crystal	space group	system	method	remark	result	experiment
V	Im-3m	Lu substituting for V, 1 in 32	optB88-vdW	-	density of states within about 0.4 eV of the Fermi level 1.606 states/eV per atom	-
Pb7STe6	P-1	-	HSE06	-	calculated widest gap near the Fermi level 1.049 eV; calculated gap between filled and empty levels 1.049 eV	-
NiAs-type IrSb	-	(11-20) slab, 10.0 Å thin film	r²SCAN	-	mean distance to the nearest neighbour 2.627 Å; distance between the film's outermost nuclei 8.259 Å; shortest distance between two atoms 2.547 Å	-
NiAs-type TiSe	P63/mmc	Cu_Ti, sublattice concentration 1/18	vdW-DF3-opt1	-	substitution energy 2.3 eV	-
CsPO2H2	Pnma	(100) slab, 12.7 Å thin film	GGA-PBEsol	-	calculated band gap 4.8 eV	-
Mn6MoTi5	Immm	(001) slab, 6.2 Å thin film	r²SCAN	doubtful	density of states within about 0.2 eV of the Fermi level 0.890 states/eV per atom; spin polarisation near the Fermi level -34.64 %; largest spin moment on one atom 3.079 μB	-
SnMgK2Te4	I-42m	Vac_K^{×}, 32-site supercell	GGA-PBEsol	doubtful	net spin moment of the cell 0.922 μB	-
Ga2Zr2Hf	P4/mbm	-	GGA-PBEsol	-	elastic constant C33 171.2 GPa; elastic constant C44 97.90 GPa; Poisson's ratio (Hill average) 0.247; longitudinal speed of sound in a polycrystal 5.117 km/s; transverse speed of sound in a polycrystal 2.967 km/s; elastic Debye temperature 366.5 K	-
ScSeCl	-	Cl_Se^{×} in a sheet, 36-site supercell	r²SCAN	-	calculated widest gap near the Fermi level 1.872 eV; calculated gap between filled and empty levels 0.000 eV	-
GaY4TeSe2	P2/m	-	HSE03	-	density of states within about 0.4 eV of the Fermi level 0.331 states/eV per atom	-
TiGeO4	P21212	Sb_Ge, sublattice concentration 1/8	GGA-PBEsol	-	substitution energy 1.6 eV	-
Ti6Ta2Mo	P-3	(0001) surface, 8.4 Å film	N12	-	calculated band gap 0.0 eV	-
Al2GaIn3P6	Cm	Vac_P^{×} (site 6 of 6), relative to the pure elements, supercell of 36 atoms	WC	doubtful: it includes the strain energy of another functional's geometry	formation energy 2.8 eV	-
rosiaite-type MnSb2O6	-	Mn_i^{×}, 27-site supercell	PBEsol+SOC	-	calculated widest gap near the Fermi level 0.315 eV; calculated gap between filled and empty levels 0.315 eV	MnSb2O6 (P321): band gap 1.78 eV (nanostructure, photoacoustic spectroscopy)
Ni3In	P63/mmc	Ag substituting for Ni, 16.7% Ag	PBEsol+DMFT	-	largest lasting moment of a d shell in the paramagnet 0.190 μB; largest instantaneous moment of a d shell 1.013 μB	-
Ba2Pt5Ga4	Fmmm	neutral Ba vacancy, 33-atom cell, from the pure elements	GGA-PBEsol	-	formation energy 2.9 eV	-